DFT results

compound & space group & system & observed & functional & theoretical smallest direct gap [eV] \\
\hline
cubic GaN & - & +3% isotropic strain within the (110) plane & unstrained GaN (F-43m): band gap 3.28 eV & GW (G0W0 from PBEsol) & 2.287 \\
β-tridymite SiO2 & P63/mmc & - & SiO2 (P42/mnm): optical gap 8.75 eV (single crystal, 290 K, optical absorption threshold) & r²SCANh & 6.849 \\
cubic LaAlO3 & Pm-3m & +3% uniaxial strain along [001], other dimensions held & unstrained LaAlO3 (perovskite, R-3c): band gap 5.6 eV & GW (G0W0 from PBE) & 4.638 \\
rutile SnO2 & P42/mnm & - & band gap 3.5 eV (rutile) & HSE06 & 2.944 \\
KYS2 & R-3m & ε_[1-100] = +3%, uniaxial & - & GW (G0W0 from PBE) & 4.570 \\
Hf3Si3N8 & R3 & - & - & revPBE & 2.824 \\
Li2TaNbO6 & C2/m & ε_[100] = +1.2%, uniaxial & - & PBE & 3.721 \\
Sn2GeSiO8 & C2 & +0.75% isotropic strain within the (100) plane & - & HSE06@PBE & 4.451 \\
SnTe & R3m & - & SnTe (Fm-3m): band gap 0.2 eV & LDA+SOC & 0.227 \\
4H-SiC & P63mc & -0.5% biaxial strain in the (10-10) plane & unstrained SiC (cubic, F-43m): smallest direct gap 6.0 eV (300 K) & PBE0@PBE & 5.035 \\
CdTe & - & under 4 GPa & CdTe (F-43m) at ambient pressure: band gap 1.47 eV (direct) & HSE06@PBE & 1.724 \\
bixbyite Y2O3 & - & (001) in-plane biaxial strain of -3%, no out-of-plane cell relaxation & unstrained Y2O3 (Ia-3): band gap 5.6 eV (approximate) & HSE06@PBE & 6.055 \\